39R-SiC in R3m, no. 160, under biaxial strain of -1.5% in the (11-20) plane / PBEsol / c 96.69 Å / mass per unit volume 3.302 g cm⁻³ / average nearest-neighbor distance 1.865 Å / shortest C–neighbor distance in the first coordination shell 1.864 Å / longest C–neighbour distance in the first coordination sphere 1.877 Å / relative change in the (11-20) interplanar spacing 0.589 % [lab value: unstrained SiC (33R, R3m): a = 3.073, c = 82.96 Å; unstrained SiC (moissanite (hexagonal), P63mc): density = 3.2 g/cm³]
Fe2CoNi in P4mm, no. 99, uniaxial [100] strain of -0.75% / PBEsol / c 21.12 Å / mass per unit volume 8.864 g cm⁻³ / average nearest-neighbor distance 2.464 Å / shortest Fe–neighbor distance in the first coordination shell 2.464 Å / longest Fe–neighbour distance in the first coordination sphere 2.491 Å / average strain perpendicular to the loading direction 0.192 %
La2Mn2O3Se2 in I4/mmm, -3% uniaxial strain along [100] / r2SCAN / c 19.39 Å / mass per unit volume 6.147 g cm⁻³ / average nearest-neighbor distance 2.333 Å / shortest Mn–neighbor distance in the first coordination shell 1.993 Å / longest Mn–neighbour distance in the first coordination sphere 2.075 Å / average strain perpendicular to the loading direction 1.100 % [lab value: unstrained La2Mn2O3Se2 (tetragonal 2322 layered oxyselenide, I4/mmm): a = 4.133, c = 18.822 Å (300 K, powder diffraction)]
AlBN2 in P-6m2, no. 187 / PBE+D3(BJ) (remark: doubtful) / c 6.849 Å
AgBiO2 in P4mm, no. 99, pressure: 3 GPa / PBEsol (remark: doubtful) / c 3.516 Å
defect chalcopyrite CdGa2Se4, under biaxial strain of +0.75% in the (110) plane / r2SCAN / c 10.89 Å / mass per unit volume 5.109 g cm⁻³ / average nearest-neighbor distance 2.459 Å / shortest Cd–neighbor distance in the first coordination shell 2.661 Å / longest Cd–neighbour distance in the first coordination sphere 2.668 Å / relative change in the (110) interplanar spacing -0.505 % [lab value: unstrained CdGa2Se4 (defect chalcopyrite, I-4): a = 5.743, c = 10.73 Å (298 K), density = 5.32 g/cm³]
PtRhAl4 in P4/mmm, +3% uniaxial strain along [100] / PBEsol / c 5.515 Å / mass per unit volume 6.479 g cm⁻³ / average nearest-neighbor distance 2.554 Å / shortest Pt–neighbor distance in the first coordination shell 2.558 Å / longest Pt–neighbour distance in the first coordination sphere 2.758 Å / average strain perpendicular to the loading direction -0.413 %
2H-AuAlO2, under biaxial strain of -1% in the (0001) plane / PBEsol (remark: doubtful) / c 12.33 Å
LaScAl2O6 in P-3m1, no. 164, under biaxial strain of -0.5% in the (10-10) plane / PBE / c 11.48 Å / mass per unit volume 4.594 g cm⁻³ / average nearest-neighbor distance 1.941 Å / shortest La–neighbor distance in the first coordination shell 2.356 Å / longest La–neighbour distance in the first coordination sphere 2.357 Å / relative change in the (10-10) interplanar spacing 0.637 %
Cs2ZrF4Br2 in P4/mmm, no. 123, uniaxial [001] strain of -1% / PBE (remark: doubtful) / c 12.21 Å
InGaSbBi in R3m, no. 160, under biaxial strain of +3% in the (10-10) plane / PBEsol / c 23.08 Å / mass per unit volume 6.243 g cm⁻³ / average nearest-neighbor distance 2.777 Å / shortest In–neighbor distance in the first coordination shell 2.872 Å / longest In–neighbour distance in the first coordination sphere 2.882 Å / relative change in the (10-10) interplanar spacing -2.566 %
Al3PAs2 in I-4m2, no. 119, uniaxial [100] strain of -2.25% / PBE / c 17.11 Å / mass per unit volume 3.247 g cm⁻³ / average nearest-neighbor distance 2.424 Å / shortest As–neighbor distance in the first coordination shell 2.451 Å / longest As–neighbour distance in the first coordination sphere 2.466 Å / average strain perpendicular to the loading direction 0.543 %